First-principles data

Crystal, Symmetry, Case, Method, Remark, Result, experiment
CdCoO2, "Pmmm, orthorhombic", at 4.5 GPa, GGA-PBE, -, mean atomic volume 11.6 Å³/atom, -
Mn6RuPdN2, "P4/mmm, tetragonal", (001) plane strained biaxially by +1.5%, r²SCAN, -, magnetic moment per atom 2.04 Bohr magnetons per atom, -
luzonite Ga3AlAs4, -, (001) plane strained biaxially by +2.4%, mBJ, -, electron effective mass m* 0.10 m_e, -
AlB2-type molybdenum diboride, -, -, r²SCAN, -, average DOS within approximately ±0.2 eV of the Fermi level 0.465 states/eV per atom; avg. Fermi velocity vF 6.851 10⁵ m/s, -
PbHf3O4H6, "Fm-3m, cubic", at 12 GPa, GGA-PBEsol, -, volumetric mass density 9.919 g/cm3; mean nearest-neighbour (NN) spacing 2.037 Å; mean bond length between the Hf site and its 8 nearest neighbours 2.040 Å, -
Pt6GaPb, "P4/mmm, tetragonal", (100) plane strained biaxially by +1%, r²SCAN, -, average DOS within approximately ±0.2 eV of the Fermi level 0.488 states/eV per atom; energy relative to the unstrained structure 1.973 meV atom⁻¹; average in-plane stress (σxx + σyy)/2 (tensile > 0) 1.867 GPa, -
InB2AlP4, "Amm2, orthorhombic", -, GGA-PBEsol, -, hole eff. mass (directional harmonic avg.) 0.262 m_e, -
SnSi7Ge8, "Cm, monoclinic", -, MACE-MPA-0 (machine-learned potential), -, "G_VRH 37.35 GPa; E_VRH 95.27 GPa; Poisson's ratio νH in the Hill approximation 0.275; theoretical Vickers hardness (Hv, empirical model) 5.640 GPa; longitudinal wave speed cL in a polycrystal 5.397 km/s; polycrystalline transverse sound velocity 3.005 km/s", -
Ga4Al2N5P, "P3m1, trigonal", (0001) plane strained biaxially by +2.4%, LAK, -, average DOS within approximately ±0.4 eV of the Fermi level 0.029 states/eV per atom, -
CrVTe4, "Imma, orthorhombic", at 2 GPa, HSE, -, magnetic moment per atom 0.75 Bohr magnetons per atom, -
CuCd2GaS4, I-42m, -2.4% biaxial strain in the (100) plane, GGA-PBE, -, energy relative to the unstrained structure 5.668 meV atom⁻¹; average in-plane stress (σxx + σyy)/2 (tensile > 0) -1.708 GPa, -
Cu2AlGaO4, "P312, trigonal", -, PBE+D4, -, electron effective mass m* 0.55 m_e, -
ScPb2TaO6, "Amm2, orthorhombic", -0.5% strain applied along the [001] axis, MACE-MPA-0 (machine-learned potential), -, wavenumber of the lowest-lying optical phonon at the Brillouin zone centre (negative if imaginary) 37.81 1/cm, -
tungsten disulfide (WS2), -, isolated sheet, HSE06@PBE, -, E_vac − E_VBM 5.88 eV, -
La4Mn3FeSi4, "Pmm2, orthorhombic", (001) plane strained biaxially by -1.5%, PET-OMat-S (machine-learned potential), -, mean atomic volume 20.6 Å³/atom, -
Hg2BiCl, "R3m, rhombohedral", -, PW91, -, average DOS within approximately ±0.2 eV of the Fermi level 0.201 states/eV per atom, -
BaCaHf2O6, "P4/mmm, tetragonal", -, r²SCAN, -, electron effective mass m* 0.48 m_e, -
GeSi3C6, "Cm, monoclinic", -, GFN1-xTB (tight binding), doubtful: it relaxed to a cell whose proportions differ from the given one's by over 8%; without LO-TO splitting, highest-frequency Γ mode without LO–TO splitting 1111 1/cm, -
boron nitride (BN), "F-43m, cubic", (001) plane strained biaxially by -1%, GGA-PBE, without LO-TO splitting, highest-frequency Γ mode without LO–TO splitting 1051 1/cm, "unstrained BN (zinc blende, F-43m): highest zone-centre phonon = 1055 cm⁻¹ (UV Raman)"
ZrVTi2Si4, "Cmmm, orthorhombic", -, optB88-vdW, -, E_f -0.41 eV atom⁻¹, -
Sr2BiTaO6, "R-3, rhombohedral", (0001) plane strained biaxially by +2%, HSE, -, theoretical lowest direct band-gap energy E_dir 3.311 eV, -
hexagonal close-packed rhenium, -, (11-20) plane strained biaxially by +3%, r²SCAN, -, mean atomic volume 15.3 Å³/atom, unstrained Re (P63/mmc): volume = 14.71 Å³/atom (diffraction)
B2 MnHg, -, -, AM05, -, average DOS within approximately ±0.4 eV of the Fermi level 0.585 states/eV per atom; max. atomic spin moment ms 3.593 Bohr magnetons, "ordered moment = 3.7 μB (powder, for Mn, neutron diffraction)"
CuC2N2S2, "P-1, triclinic", (010) plane strained biaxially by +1%, PBE+D3(BJ), -, lattice parameter a 3.853 Å; cell length b 5.529 Å; cell length c 6.043 Å; volumetric mass density 2.507 g/cm3; mean nearest-neighbour (NN) spacing 1.408 Å; d_min(C–first shell) 1.182 Å, "CuC2N2S2 (triclinic chain structure, P-1): a = 3.916, b = 5.656, c = 6.068 Å (295 K, synchrotron powder XRD, on the paper's own axes); unstrained CuC2N2S2 (P-1): density = 2.356 g/cm³"